Task: estimate the PBE+D3(BJ) result for Li2CuO2 [C2/m] (remark: doubtful: it includes the strain energy of another functional's geometry).
Answer: E − E(Immm ordering) 195.9 meV per atom

Task: estimate the PET-OMat-S (machine-learned potential) result for Ag3 Cu3 Sn2 [Amm2] (+1.6% (001) biaxial strain, out-of-plane dimension fixed).
Answer: energy relative to the unstrained structure 5.104 meV per atom and average in-plane stress (tensile positive) 2.759 GPa

Task: estimate the DFT-HSE06 result for a 2D slab of Sb1 Sc1 Se2 Te1 (remark: doubtful).
Answer: electron affinity (EA) 4.62 eV

Task: estimate the DFT-PBE result for Be3CoO4 [I-42m] (remark: without LO-TO splitting).
Answer: highest-frequency Γ mode without LO–TO splitting 741 cm-1

Task: estimate the PET-MAD-S 1.6 (machine-learned potential) result for Ge7 Si1 [P3m1] (+2% isotropic strain within the (0001) plane).
Answer: energy relative to the unstrained structure 8.012 meV per atom and average in-plane stress (tensile positive) 2.746 GPa

Q: What does DFT-r2SCAN give for Au1 Th1 [Cmcm] (+0.5% isotropic strain within the (001) plane)?
A: The first-shell Au bond distance (max.) is 3.299 angstrom and the lattice strain Δd/d0 of the (001) planes is -0.589 %.

Q: What does PET-MAD-S 1.6 (machine-learned potential) give for C54-TiSi₂ (+1.2% axial strain in the [010] direction)?
A: The energy relative to the unstrained structure is 1.592 meV per atom and the uniaxial stress (tension positive) is 3.000 GPa.

Q: What does LAK give for Li2 Nb1 O6 Ta1 [Fm3̄m]?
A: The volume is 12.4 A^3/atom.

Q: What does RPBE give for As5 Ba10 Br4 Cl1 [R3̄m] (remark: doubtful)?
A: The hole eff. mass (directional harmonic avg.) is 1.570 m_0.

Task: estimate the PET-OMAD-S (machine-learned potential) result for C1 P2 Pb2 Sc2 [P6̄m2].
Answer: VRH shear modulus G 14.45 GPa, polycrystalline Young's modulus (Hill) 39.86 GPa, second-order elastic constant C11 81.34 GPa, second-order elastic constant C12 57.36 GPa, second-order elastic constant C13 27.90 GPa and second-order elastic constant C33 108.6 GPa

Task: estimate the DFT-PBEsol result for Hf1 Mo2 Ti1 W2 [Imm2] (+2% isotropic strain within the (001) plane).
Answer: volume 17.5 A^3/atom

Q: What does DFT-PBEsol give for MnNiH4 [P4/mmm] (remark: doubtful: a reported test of magnetic order or of stability may not show what is said of it)?
A: The magnetization M is 0.44 μ_B/atom.

Q: What does DFT-PBEsol give for O6 Pb2 Ti1 Zr1 [Pmm2] (remark: without LO-TO splitting)?
A: The highest-frequency Γ mode without LO–TO splitting is 714 cm-1.

Task: estimate the DFT-r2SCAN result for Sc5Al2P7 [C2/m].
Answer: E_f -1.25 eV/atom

Task: estimate the DFT-PBE result for Ba1 S3 Ti1 [R3m].
Answer: lowest q = 0 optical phonon frequency ν_opt (minus sign if imaginary) 70.92 cm-1

Q: What does MACE-MPA-0+D3(BJ) (machine-learned potential) give for Pb2ZrGeO6 [Pmm2]?
A: The lowest q = 0 optical phonon frequency ν_opt (minus sign if imaginary) is 22.06 cm-1.

Q: What does LAK give for Co4 Ni1 Pd3 [Amm2] (-3% isotropic strain within the (001) plane)?
A: The D(E) averaged from about 0.2 eV below to about 0.2 eV above EF is 0.710 states/eV per atom, the spin polarization around the Fermi energy is -67.96 % and the highest spin moment of any atom is 2.063 Bohr magnetons.

Task: estimate the DFT-PBEsol result for Mo1 Si8 W3 [C2/m] (+3% isotropic strain within the (010) plane).
Answer: first-shell Si bond distance (max.) 2.711 angstrom and lattice strain Δd/d0 of the (010) planes -0.994 %

Q: What does DFT-r2SCAN give for Ag1 Sb1 Se2 [P4/mmm] (+1.5% [110] uniaxial strain, lateral dimensions fixed)?
A: The theoretical VBM–CBM gap is 0.00 eV.
As measured, unstrained Ag1 Sb1 Se2 (rocksalt (B1), Fm-3m) has a band gap of 0.6 eV.

Task: estimate the PET-MAD-S 1.6 (machine-learned potential) result for Cs2SiF6 [Fm-3m].
Answer: volume 19.5 A^3/atom
Experiment gives it a volume of 19.52 Å³/atom (diffraction).

Task: estimate the PET-OMat-S (machine-learned potential) result for Ir1 S1 Te1 [Cm].
Answer: volume 21.0 A^3/atom

Task: estimate the DFT (LDA) result for Al4 Cu1 Pt1 [P4/mmm].
Answer: D(E) averaged from about 0.2 eV below to about 0.2 eV above EF 0.363 states/eV per atom

Q: What does HSE06@PBE give for spinel Sn₃N₄ [Fd3̄m]?
A: The theoretical VBM–CBM gap is 1.54 eV.
Measurements on it find a band gap of 1.55 eV (γ, spinel).

Q: What does SevenNet-0 (machine-learned potential) give for Cd1 Mn1 S1 Se1 [Cm] (-0.5% isotropic strain within the (001) plane)?
A: The energy relative to the unstrained structure is 0.213 meV per atom and the average in-plane stress (tensile positive) is -0.266 GPa.

Q: What does PET-MAD-S 1.6 (machine-learned potential) give for Ca2YTaF12 [C222]?
A: The volume is 13.0 A^3/atom.

Task: estimate the r²SCAN+D3(BJ) result for Cd4 Pb1 Se5 [Imm2].
Answer: theoretical VBM–CBM gap 1.48 eV

Q: What does MACE-MPA-0 (machine-learned potential) give for Mo3Fe3Sn2 [R-3m]?
A: The lowest q = 0 optical phonon frequency ν_opt (minus sign if imaginary) is 76.15 cm-1.

Task: estimate the rev-vdW-DF2 result for Ni1 O1 [P4/nmm].
Answer: volume 10.4 A^3/atom
Measurements on Ni1 O1 (Fm-3m) find a volume of 9.11 Å³/atom (diffraction).

Task: estimate the DFT-PBE result for Fe2MnNi [P3m1].
Answer: E_f 0.06 eV/atom

Task: estimate the MACE-MPA-0 (machine-learned potential) result for Ga5 In1 N6 [Cm] (+1% axial strain in the [100] direction).
Answer: volume 12.3 A^3/atom

Q: What does DFT-PBEsol give for Ni1 P4 Si3 [I4̄2m] (-0.75% isotropic strain within the (110) plane)?
A: The cell length a is 5.157 angstrom, the c is 10.28 angstrom, the mass per unit volume is 3.243 g/cm³, the average nearest-neighbour interatomic distance is 2.182 angstrom, the shortest P nearest-neighbour distance is 2.136 angstrom and the first-shell P bond distance (max.) is 2.276 angstrom.
In experiments on unstrained Ni1 P4 Si3 (I-42m), a = 5.16, c = 10.35 Å.

Q: What does DFT-PBE give for Ba1 Ca1 O6 Zr2 [Pmm2]?
A: The E_f is -3.26 eV/atom.